Formula  Space group  System  measured  Theory  Remark  Average volume per atom [Å^3/atom]
1T-PtS₂  -  -  volume 18.26 Å³/atom (diffraction)  LDA  doubtful: it relaxed to a cell whose proportions differ from the given one's by over 8%  16.4
TiZrMgO₅  Cmc2₁, no. 36  at 8 GPa  -  rigid-ion Morse (force field)  -  12.2